r2SCAN predicts that LaOSe (space group I41/acd) has a V/N of 21.0 A^3/atom.
HSE06 gives InAl3As4 (space group P-43m) a V/N of 24.2 A^3/atom.
r2SCAN predicts that indium monoselenide (InSe) (space group Cc) has a V/N of 31.1 A^3/atom.
r2SCAN gives MgAl2Zr7N11 (space group Cm) a V/N of 12.3 A^3/atom.
r2SCAN gives TaFe6Ge6 (space group P6/mmm) a V/N of 13.6 A^3/atom.
HSE06 gives GaN5 (space group Cm) a V/N of 17.0 A^3/atom.
HSE06 predicts that Si7P8 (space group C2/m) has a V/N of 24.0 A^3/atom.
r2SCAN+rVV10 predicts that MgSnP2 (space group P-4m2) has a V/N of 24.6 A^3/atom.
HSE06 predicts that PZT 75/25 (Pb4Zr3TiO12) (space group R3m) has a V/N of 14.1 A^3/atom.
PBEsol predicts that Tb2MgCu6Al9 (space group P6/mmm) has a V/N of 15.9 A^3/atom.
r2SCAN predicts that Cs3Sc(PO4)2 (space group P-3m1) has a V/N of 16.6 A^3/atom.
r2SCAN+U predicts that barium zirconium sulfide (BaZrS3) (space group P63/mmc) has a V/N of 25.8 A^3/atom.
r2SCAN gives Cs3VSe4 (space group Pnma) a V/N of 38.6 A^3/atom.
r2SCAN+rVV10 gives (BF3)(PF3) (space group P212121) a V/N of 14.8 A^3/atom.
r2SCAN predicts that Rb4SnO4 (space group P-1) has a V/N of 22.6 A^3/atom. Experiment gives it a volume of 22.45 Å³/atom (293 K, diffraction).
r2SCAN gives Sr2Al3 (space group Fdd2) a V/N of 28.0 A^3/atom.